DFT results

Formula  Symmetry  System  Theory  Remark  ΔH_f [eV per atom]  experimental value
MnFeNi  P3m1  -  LDA  doubtful: it includes the strain energy of another functional's geometry  -0.04  -
Ta3Cl8  -  sheet  PBEsol  -  -1.28  -
cadmium(II) chloride (CdCl2)  R-3m  freestanding sheet, 1-layer  r2SCAN+D4  -  -1.34  -
Hf2ZrS6  C2/m  -  PBE+D3(BJ)  -  -1.70  -
ScGaBiAlO6  R3  -  PBE  -  -2.29  -
TaW2MoP4  Pmm2  -  PET-MAD-S 1.6 (machine-learned potential)  -  -0.61  -
ScNbSi2  Pmn21  -  PET-OMat-S (machine-learned potential)  -  -0.71  -
γ-tin(II) fluoride  P41212  -  LDA  doubtful: it includes the strain energy of another functional's geometry  -2.40  SnF2 (monoclinic, C2/c): formation enthalpy -649 kJ/mol
SnBiSbTe4  C2/m  -  r2SCAN  doubtful: it includes the strain energy of another functional's geometry  -0.22  -
Ba4Pd8PN3Sb4  I4mm  -  PBEsol  -  -0.31  -
WMo  P21/m  -  MACE-MPA-0 (machine-learned potential)  -  0.00  -
chromium(III) bromide (CrBr3)  -  freestanding sheet  r2SCAN  doubtful: it includes the strain energy of another functional's geometry  -1.22  -
Ru2Ni3Si10  Immm  -  SCAN  doubtful: it includes the strain energy of another functional's geometry  -0.38  -
Sn2Ge2TeSe3  Cm  -  PBE  -  -0.28  -
InGaAlP3  Cm  -  PBEsol  -  -0.39  -
Hf2TiNb3N6  P3m1  -  PET-MAD-S 1.6 (machine-learned potential)  -  -1.64  -
Ti6NbMoCo16  I-42m  -  SevenNet-l3i5 (machine-learned potential)  -  -0.30  -
Nb3Ni8  C2/m  -  PBE  -  -0.29  -
HfTi2TaNb2N6  Pmm2  -  PET-OMAD-S (machine-learned potential)  -  -1.56  -
calcium acetylide (CaC2)  I4/mmm  -  SCAN  doubtful: it includes the strain energy of another functional's geometry  -0.19  formation enthalpy -59.8 kJ/mol (C11, 298 K)
chromium monosilicide (CrSi)  P63/mmc  -  LDA  doubtful: it includes the strain energy of another functional's geometry  0.59  CrSi (P213): formation enthalpy -15 kcal/mol (298 K)
Mo4S3Te5  Pm  -  PET-OMat-S (machine-learned potential)  doubtful: it includes the strain energy of another functional's geometry  -0.48  -
Ruddlesden-Popper Ba2ZrO4  -  -  PBEsol  -  -3.19  -
PdNiGe2  Pmn21  -  PET-OMat-S (machine-learned potential)  -  -0.33  -
Cd3Ga2GeO8  Cm  -  PBE  -  -1.37  -
MoWO6  P4mm  -  PBEsol  -  -2.09  -
calcium difluoride (CaF2)  Pmc21  -  PET-MAD-S 1.6 (machine-learned potential)  -  -4.06  CaF2 (fluorite, Fm-3m): formation enthalpy -4.2425 eV/atom (298.15 K)
TaNbN2  P-6  -  PBE  -  -1.17  -
Zr2Ga  I4/mcm  -  PBE  doubtful: it includes the strain energy of another functional's geometry  -0.46  formation enthalpy -160.2 kJ/mol (powder, high-temperature direct synthesis calorimetry)
Ge2Bi2SeSTe3  Cm  -  PBEsol  -  -0.15  -
niobium disulphide (NbS2)  P63/mmc  -  PBE+D3(BJ)  -  -1.20  NbS2 (phase not stated): formation enthalpy -356 kJ/mol (298.15 K)
wurtzite carborundum  -  -  r2SCAN+D4  doubtful: it includes the strain energy of another functional's geometry  -0.38  SiC (cubic, beta, F-43m): formation enthalpy -65.3 kJ/mol, or -0.338 eV/atom (298.15 K)